Calculated properties

| formula | space group | case | functional | remark | result | experiment |
|---|---|---|---|---|---|---|
| CsPbBiBr6 | P21/m | - | r2SCAN+rVV10 | - | net magnetization 0.00 μB per atom | - |
| cubic Rb$_2$HgMnCl$_6$ | Fm$\bar{3}$m, #225 | transition: Néel | r2SCAN+U fit to orders | - | θ$_{CW}$ (fit to energies of magnetic configurations) -127 K; magnon bandwidth from energy mapping 9 meV; magnon speed from a fit to the energies of magnetic configurations 6.9 km s⁻¹ | - |
| hexagonal YAgGe | P$\bar{6}$2m, #189 | - | r²SCAN | - | crystal density 7.22 g/cm³; E$_{hull}$ (compound itself excluded from the hull) -69 meV/atom; cohesion energy 4.34 eV per atom; electronic density of states at the Fermi level N(E$_F$) 0.10 per eV per atom | - |
| Ra2AcBiO6 | I4/m | - | r2SCANh | - | E$_f$ -2.49 eV per atom | - |
| orthorhombic EuNi$_5$P$_3$ | Cmcm, #63 | - | PBE | - | maximum local magnetic moment 6.64 Bohr magnetons; magnetisation μ$_{0M}$ 0.00 T; unsigned degree of spin polarisation at E$_F$ 0.0 %; energy of the lowest non-ferromagnetic order relative to the ferromagnetic state -3 meV per magnetic atom | - |
| orthorhombic Tl$_2$CuF$_4$ | Cmce, #64 | - | r2SCAN+rVV10 | the magnetic order is undecided | maximum local magnetic moment 0.76 Bohr magnetons; magnetisation μ$_{0M}$ 0.10 T; energy of the lowest non-ferromagnetic order relative to the ferromagnetic state 0.0 meV per magnetic atom | - |
| Si | I41/a | - | PBE | - | V/N 18.2 Å³/atom | Si (Fd-3m): volume 20.02 Å³/atom (298 K, diffraction) |
| cubic Os$_2$FeSi | Fm$\bar{3}$m, #225 | - | r²SCAN | - | computed bandgap 0.00 eV | - |
| alpha-RuP4 | P21/c | start: r²SCAN | GW (G0W0@r2SCAN) | - | computed bandgap 1.28 eV | band gap 0.38 eV (r, CdP4 type, powder, 300 to 500 K, thermal gap, twice the resistivity activation energy, resistivity vs temperature) |
| Ce2SbN | R-3m | - | r²SCAN | - | V/N 23.6 Å³/atom | - |
| tetragonal Ba$_2$SnSb$_4$ | P$\bar{4}$m2, #115 | - | PBE | - | net magnetization 0.00 μB per atom | - |
| NaLiSi3O7 | Cc | - | r²SCAN | - | V/N 12.5 Å³/atom | - |
| hexagonal NiPdAs | P$\bar{6}$2m, #189 | - | r²SCAN | - | crystal density 9.64 g/cm³; E$_{hull}$ (compound itself excluded from the hull) 27 meV/atom; cohesion energy 4.18 eV per atom; electronic density of states at the Fermi level N(E$_F$) 0.63 per eV per atom | NiPdAs (majakite): density 10.42 g/cm³ (X-ray density) |
| tetragonal Li$_4$SnS$_4$ | I$\bar{4}$2m, #121 | - | r²SCAN | - | computed minimum vertical gap between the valence and conduction bands 3.33 eV | Li4SnS4 (orthorhombic, Pnma): band gap 3.54 eV |
| rhombohedral Ba$_2$AcBiO$_6$ | R$\bar{3}$, #148 | - | r²SCAN | - | E$_f$ -2.56 eV per atom | - |
| tetragonal Ag$_2$Hg$_3$I$_8$ | P$\bar{4}$2m, #111 | - | HSE06 | - | computed minimum vertical gap between the valence and conduction bands 2.29 eV | - |
| cubic Sr$_2$RhAg | Fm$\bar{3}$m, #225 | - | r²SCAN | - | E$_f$ -0.16 eV per atom | - |
| HgBr2 | Pnma | - | r2SCAN+D4 | - | E$_f$ -0.55 eV per atom | HgBr2 (Cmc21): formation enthalpy -40.7 kcal/mol (298 K) |
| Ir2B | Fm-3m | - | r²SCAN | - | E$_f$ 0.05 eV per atom | - |
| cubic CrTe$_2$ | Fd$\bar{3}$m, #227 | - | r²SCAN | - | E$_f$ -0.35 eV per atom | - |
| orthorhombic Lu$_2$B$_3$ | Cmcm, #63 | - | r²SCAN | - | E$_f$ -0.63 eV per atom | - |
| NaMgVO4 | Pc | - | r²SCAN | - | modulus of rigidity (G) 16 GPa; E 41 GPa | - |
| tetragonal LaPt$_2$Si$_2$ | I4/mmm, #139 | - | r²SCAN | - | V/N 18.4 Å³/atom | - |
| tetragonal Pt$_4$AgHg$_3$ | I4/mmm, #139 | - | r²SCAN | - | bulk modulus B$_0$ 168 GPa | - |
| orthorhombic LiVBO$_4$ | Cmcm, #63 | - | r2SCAN+U | - | V/N 8.3 Å³/atom | - |
| orthorhombic Mn$_3$Ni$_2$PdAs$_3$ | Imm2, #44 | - | r²SCAN | - | crystal density 7.21 g/cm³; E$_{hull}$ (compound itself excluded from the hull) 27 meV/atom; cohesion energy 3.93 eV per atom; electronic density of states at the Fermi level N(E$_F$) 0.31 per eV per atom | - |
| trigonal ThCs$_2$I$_3$Cl$_3$ | P3m1 | - | r²SCAN | - | E$_f$ -2.05 eV per atom | - |
| orthorhombic CoNi$_5$Ir | Cmcm, #63 | - | r²SCAN | - | V/N 11.2 Å³/atom | - |
| rhombohedral Bi$_4$MnTe$_4$ | R$\bar{3}$m, #166 | - | r2SCAN+rVV10 | - | maximum local magnetic moment 4.47 Bohr magnetons; magnetisation μ$_{0M}$ 0.00 T; unsigned degree of spin polarisation at E$_F$ 0.0 %; energy of the lowest non-ferromagnetic order relative to the ferromagnetic state -1 meV per magnetic atom | - |
| BaCuSi2P3 | P21/m | - | HSE06 | - | computed minimum vertical gap between the valence and conduction bands 1.81 eV | - |
| monoclinic HfBr$_4$ | P2/c, #13 | - | r2SCAN+rVV10 | - | net magnetization 0.00 μB per atom | - |
| wurtz-kesterite Li$_2$ZnGeSe$_4$ | - | - | HSEsol | - | computed minimum vertical gap between the valence and conduction bands 2.98 eV; crystal density 4.25 g/cm³; E$_{hull}$ (compound itself excluded from the hull) -20 meV/atom | band gap 2.5 eV (monoclinic, approximate value), density 4.193 g/cm³ (monoclinic, calculated from X-ray cell) |